Calculated properties

chalcopyrite CuGaTe2 in I-42d by Slack's formula on r²SCAN+rVV10's elastic constants → κL (Slack, 300 K) 3.5 W/m·K; vs measured: thermal conductivity = 5.5 W/(m K) (polycrystal, 97% dense, 300 K, absolute steady-state method)
monoclinic LaVO4 by Slack's formula on r²SCAN's elastic constants → κL (Slack, 300 K) 2.1 W/m·K
K3GaO3 in C2/m by Slack's formula on r²SCAN's elastic constants → κL (Slack, 300 K) 1.18 W/m·K
orthorhombic BaSi2 by Slack's formula on r²SCAN's elastic constants → κL (Slack, 300 K) 1.89 W/m·K; vs measured: thermal conductivity = 1.6 W/(m K) (polycrystal, 295 K)
β-TaON in P21/c by Slack's formula on r²SCAN's elastic constants → κL (Slack, 300 K) 16.3 W/m·K
Nd2Si2O7 in C2/m by Slack's formula on r²SCAN's elastic constants → κL (Slack, 300 K) 2.1 W/m·K; vs measured: Nd2Si2O7 (P41): thermal conductivity = 1.2 W/(m K) (polycrystal, 295 K, steady-state thermoreflectance)
Zr3GeO8 in P-43m by Slack's formula on r²SCAN's elastic constants → κL (Slack, 300 K) 11.0 W/m·K
CdGa4Sb4S in R3m by Slack's formula on r²SCAN+rVV10's elastic constants → κL (Slack, 300 K) 4.3 W/m·K